DFT results

DFT-PBE predicts that CoB (space group Pnma, no. 62) (-2.4% axial strain in the [010] direction) (remark: doubtful) has an electronic density of states near the Fermi level (within about 0.2 eV) of 0.272 states/eV per atom.
As measured, Ba0.5Sr0.5TiO3 (alloy, Pm-3m) has a smallest direct gap of 3.96 eV (film, optical transmittance). DFT (LDA) predicts that ordered Ba$_{0.5}$Sr$_{0.5}$TiO$_{3}$ (space group P4mm, no. 99) ((110) plane strained biaxially by -2%) has a calculated E$_{g}$ (direct) of 1.793 eV.
PBE+U predicts that ordered Hf$_{0.5}$Ti$_{0.5}$O$_{2}$ (space group P$\bar{4}$2$_{1}$m, no. 113) has a mean atomic volume of 11.8 Å³/atom.
SCAN predicts that InVAs2I2 (space group Cm) (remark: doubtful: it includes the strain energy of another functional's geometry) has an enthalpy of formation of -0.28 eV per atom.
SevenNet-l3i5+D3(BJ) (machine-learned potential) predicts that SrPbTi2O6 (space group Amm2) has a bulk modulus of 115 GPa.
In the lab, Cu3Ba2O4Cl2 (I4/mmm) shows a = 5.514, c = 13.824 Å (polycrystal, 298 K, XRD Rietveld refinement). DFT (LDA) predicts that Cu$_{3}$Ba$_{2}$O$_{4}$Cl$_{2}$ (space group I4/mmm, no. 139) (remark: doubtful) has a unit cell dimension c of 13.61 Å.
DFT-PBE predicts that NbTaZrN$_{3}$ (space group C2/c, no. 15) (+1% axial strain in the [001] direction) has a mean atomic volume of 11.3 Å³/atom.
DFT (LDA) gives Sc2InN3 (space group I4/mmm) a frequency of the lowest Γ-point optical mode (negative values denote imaginary frequencies) of 134.5 cm⁻¹.
DFT-PBEsol gives Ag$_{2}$NaSbTe$_{4}$ (space group I$\bar{4}$2m, no. 121) a density ρ of 5.270 g/cm3, a mean distance to the closest neighbouring atom of 2.790 Å, a lattice parameter along the a axis of 6.836 Å, a unit cell dimension c of 11.74 Å and a Na-site bond length averaged over the 4 nearest neighbours of 3.095 Å.
DFT-PBE predicts that AuCuSn2 (space group Pnnm) (+2% uniaxial strain along [001], other dimensions held) has an electronic density of states near the Fermi level (within about 0.2 eV) of 0.341 states/eV per atom, an E$_{strained}$ − E$_{unstrained}$ of 2.545 meV/atom and a uniaxial stress σ (positive in tension) of 2.072 GPa.
In experiments on CdTe (F-43m), the volume is 34.01 Å³/atom (diffraction). DFT (LDA) predicts that B1 CdTe has a mean atomic volume of 25.9 Å³/atom.
In experiments on unstrained SnCdLi2S4 (Pmn21), the optical gap is 3.26 eV (diffuse-reflectance spectroscopy). DFT (r2SCAN) predicts that wurtz-stannite SnCdLi$_{2}$S$_{4}$ (+3.6% biaxial strain parallel to (001), zero out-of-plane strain) has a calculated E$_{g}$ of 2.21 eV.
hybrid DFT (HSE06) predicts that a freestanding sheet of CoCl$_{2}$ has an E$_{vac}$ − E$_{CBM}$ of 4.02 eV.
DFT-PBE gives CoIr (space group R$\bar{3}$m, no. 166) (-1.2% axial strain in the [0001] direction) a calculated E$_{g}$ of 0.00 eV.
When KBr (Fm-3m) at ambient pressure is measured, the band gap is 7.3 eV (300 K). DFT (r2SCAN) gives rock salt KBr (under 4 GPa) a calculated E$_{g}$ (direct) of 5.596 eV.
When CrNaSe2 (R-3m) is measured, the ordered moment is 2.36 μB (for Cr, powder neutron diffraction). DFT (LDA) predicts that CrNaSe$_{2}$ (space group C2/m, no. 12) (remark: not the ground state) has a highest spin moment of any atom of 2.718 μ_B.
Measurements on CdS (F-43m) find a highest zone-centre phonon of 246 cm⁻¹ (film, 4.1 nm, 100 K, in situ resonant Raman). DFT-PBE gives wurtzite CdS (space group P6$_{3}$mc, no. 186) ((0001) plane strained biaxially by +0.75%) (remark: without LO-TO splitting) a maximum zone-center phonon frequency (no LO-TO splitting) of 278 cm⁻¹.
DFT-PBEsol predicts that CoAl (space group R-3m) (+1% biaxial strain in the (0001) plane) has an electronic density of states near the Fermi level (within about 0.2 eV) of 0.872 states/eV per atom, a ⟨v$_{F}$⟩ of 3.539 10⁵ m/s, a spin polarisation near the Fermi level of -28.37 %, a highest spin moment of any atom of 0.642 μ_B, an E$_{strained}$ − E$_{unstrained}$ of 2.014 meV/atom and an average in-plane stress (σ$_{xx}$ + σ$_{yy}$)/2 (tensile > 0) of 2.923 GPa.
SevenNet-0+D3(BJ) (machine-learned potential) predicts that ZnBe$_{5}$O$_{6}$ (space group Cm, no. 8) ((001) plane strained biaxially by +2%) has an E$_{strained}$ − E$_{unstrained}$ of 7.770 meV/atom and an average in-plane stress (σ$_{xx}$ + σ$_{yy}$)/2 (tensile > 0) of 7.892 GPa.
DFT-PBEsol predicts that ZrTiGe2 (space group Pmmn) has an enthalpy of formation of -0.61 eV per atom.
DFT-PBEsol gives Zn$_{2}$Cd$_{4}$SSe$_{5}$ (space group P3m1, no. 156) (-1.5% biaxial strain parallel to (0001), zero out-of-plane strain) a m$_{e}$* of 0.07 mₑ.
PET-OMAD-S (machine-learned potential) predicts that Al2SbAs (space group P-4m2) has a frequency of the lowest Γ-point optical mode (negative values denote imaginary frequencies) of 77.66 cm⁻¹.
Experiment gives HfSiO4 (I41/amd) a volume of 10.73 Å³/atom (diffraction). PET-OMat-S (machine-learned potential) gives HfSiO4 (space group P2) a mean atomic volume of 17.1 Å³/atom.
revPBE predicts that Y$_{6}$AlC$_{2}$Pb (space group P4/mmm, no. 123) has a DOS at the Fermi level of 0.307 states/eV per atom.